DFT results

rhombohedral Cl$_{6}$CsNa$_{2}$Tl [R3] / r2SCAN+rVV10 / volume: 28 Å³ per atom
rhombohedral CuPZn [R3m] / DFT-r2SCAN / volume: 16 Å³ per atom
orthorhombic CoCrIr$_{2}$ [Pmmn] / DFT-r2SCAN / volume: 13 Å³ per atom
La2Au3Zn4Al [P-4m2] / DFT-r2SCAN / volume: 20 Å³ per atom
K2CeSnTe4 [P2/m] / r2SCAN+rVV10 / volume: 36 Å³ per atom
PrBr2 [R3m] / r2SCAN+rVV10 / volume: 32 Å³ per atom
tetragonal AuNb$_{2}$Zr$_{2}$ [I4/mmm] / DFT-r2SCAN / volume: 20 Å³ per atom
6H-CdI2 [P-3m1] / r2SCAN+rVV10 / volume: 36 Å³ per atom; vs lab value: CdI2 (P3m1): volume = 35.47 Å³/atom (diffraction)
orthorhombic Dy$_{2}$Ge$_{5}$Ir$_{3}$ [Ibam] / DFT-r2SCAN / volume: 18 Å³ per atom
triclinic Cu$_{3}$Mn$_{2}$O$_{8}$ [P$\bar{1}$] / r2SCAN+U / volume: 12 Å³ per atom
monoclinic Cr$_{2}$K$_{2}$NiSe$_{6}$ [C2/m] / DFT-r2SCAN / volume: 24 Å³ per atom
hexagonal BaNi$_{3}$Sn$_{2}$ [P6$_{3}$/mmc] / DFT-r2SCAN / volume: 21 Å³ per atom
monoclinic Co$_{7}$Ir$_{3}$ [C2/m] / DFT-r2SCAN / volume: 12 Å³ per atom
FrCl4 [P21/c] / r2SCAN+rVV10 / volume: 32 Å³ per atom
tetragonal LaOs$_{2}$Si$_{2}$ [I4/mmm] / DFT-r2SCAN / volume: 18 Å³ per atom
Sr2Pt6SbAs [Pmmn] / DFT-r2SCAN / volume: 21 Å³ per atom
orthorhombic Ag$_{2}$CuS$_{4}$Ta [Pmn2$_{1}$] / DFT-r2SCAN / volume: 22 Å³ per atom
hexagonal Mg$_{3}$RuY$_{10}$ [P6$_{3}$/mmc] / DFT-r2SCAN / volume: 29 Å³ per atom
monoclinic Au$_{3}$GeLa [Cm] / DFT-r2SCAN / volume: 22 Å³ per atom
hexagonal O$_{4}$Rb$_{6}$Zn [P6$_{3}$mc] / DFT-r2SCAN / volume: 21 Å³ per atom
tetragonal In$_{4}$La$_{5}$Mg [P4/mmm] / DFT-r2SCAN / volume: 31 Å³ per atom
hexagonal FeHf$_{3}$Sn$_{2}$Zr$_{3}$ [P$\bar{6}$2m] / DFT-r2SCAN / volume: 21 Å³ per atom
hexagonal AlGa$_{2}$Sc$_{6}$ [P$\bar{6}$2m] / DFT-r2SCAN / volume: 21 Å³ per atom
cubic BRh$_{3}$U [Pm$\bar{3}$m] / DFT-r2SCAN / volume: 15 Å³ per atom
rhombohedral Sn$_{7}$Te$_{10}$ [R$\bar{3}$m] / r2SCAN+rVV10 / volume: 32 Å³ per atom
BaFe4P12 [Im-3] / DFT-r2SCAN / volume: 14 Å³ per atom
tetragonal As$_{2}$Mn$_{4}$Zr [P4$_{2}$/mnm] / DFT-r2SCAN / volume: 15 Å³ per atom
Li3Co3FeO8 [C2/m] / r2SCAN+U / volume: 9 Å³ per atom
cubic Mg$_{3}$MnO$_{4}$ [Pm$\bar{3}$m] / r2SCAN+U / volume: 10 Å³ per atom
NaPdPaTe3 [Cmcm] / r2SCAN+rVV10 / volume: 28 Å³ per atom
trigonal Br$_{6}$CsNiRu [P312] / r2SCAN+U+rVV10 / volume: 33 Å³ per atom
monoclinic C$_{3}$Mo$_{4}$Nb$_{2}$Zn$_{3}$ [C2/c] / DFT-r2SCAN / volume: 14 Å³ per atom